crystal & space group & system & method & remark & result & measured \\
\hline
ThFe$_2$Co$_3$ & P6/mmm & - & r²SCAN & - & volume 14.7 Å3/atom & - \\
YCl3 & Pnma & - & r²SCAN+rVV10 & - & magnetic moment per atom 0.00 Bohr magnetons per atom & - \\
CePt$_2$Sn$_2$ & P4/nmm & - & GGA-PBE & - & volumetric mass density 11.14 g/cc; decomposition energy ΔE$_d$ (compound minus competing phases) 32 meV/atom; E$_{coh}$ per atom 5.14 eV atom⁻¹; density of states at the Fermi level 1.37 per eV per atom & - \\
FeCoSi & P-3m1 & double counting: fixed, kelvin: 600 & PBEsol+DMFT at 600 K with a fixed double counting, paramagnetic & - & E$_g$ (DMFT, paramagnetic) 0.0 eV; largest persistent on-site moment along one axis in the paramagnetic DMFT solution 2.4 Bohr magnetons; largest DMFT instantaneous on-site magnetic moment (z component) 2.62 Bohr magnetons & - \\
Ba$_2$YBiO$_6$ & C2/m & - & r²SCAN & - & enthalpy of formation -2.67 eV atom⁻¹ & - \\
Pt2SnSe6 & P-31m & - & r²SCAN+rVV10 & - & enthalpy of formation -0.46 eV atom⁻¹ & - \\
La2Co5C3 & P4/mbm & - & r²SCAN & - & magnetic moment per atom 0.47 Bohr magnetons per atom & - \\
YPtGe & P6$_3$/mmc & - & r²SCAN & - & volumetric mass density 9.87 g/cc; E$_{coh}$ per atom 5.72 eV atom⁻¹; density of states at the Fermi level 0.618 per eV per atom & - \\
Li$_9$Mg$_7$N$_8$ & F$\bar{4}$3m & - & r²SCAN & the magnetic order is undecided & largest local moment 0.15 Bohr magnetons; spontaneous magnetization 0.04 T; abs(P(E$_F$)) 60 %; energy of the lowest non-ferromagnetic order relative to the ferromagnetic state 3.7 meV per magnetic atom & - \\
RbBaI$_3$ & Pnma & - & r²SCAN & - & magnetic moment per atom 0.00 Bohr magnetons per atom & - \\
CuVSe$_2$ & I$\bar{4}$2d & - & HSE & - & HSE06 band gap 1.12 eV & - \\
cubic KOsO$_3$ & - & - & r²SCAN & - & magnetic moment per atom 0.00 Bohr magnetons per atom & - \\
AcHfTaO$_6$ & P312 & - & the learned potential PET-MAD, at its own relaxed structure and not DFT's & - & equilibrium volume predicted by a machine-learned interatomic potential 14.73 Å3/atom; MLIP formation energy of the MLIP-relaxed structure -3.574 eV atom⁻¹; energy above the convex hull after relaxation with a machine-learned potential alone 24 meV/atom & - \\
antifluorite Mg2Ge & Fm-3m & - & HSEsol & - & theoretical E$_{gap}$ 0.47 eV & band gap = 0.74 eV (extrapolated to 0 K) \\
HfNiAl & P$\bar{6}$2m & - & GGA-PBE & - & theoretical E$_{gap}$ 0.00 eV & - \\
TlU$_2$Se$_6$ & Immm & - & r²SCAN & the magnetic order is undecided & largest local moment 2.02 Bohr magnetons; spontaneous magnetization 0.00 T; abs(P(E$_F$)) 0.0 %; energy of the lowest non-ferromagnetic order relative to the ferromagnetic state 0.0 meV per magnetic atom & - \\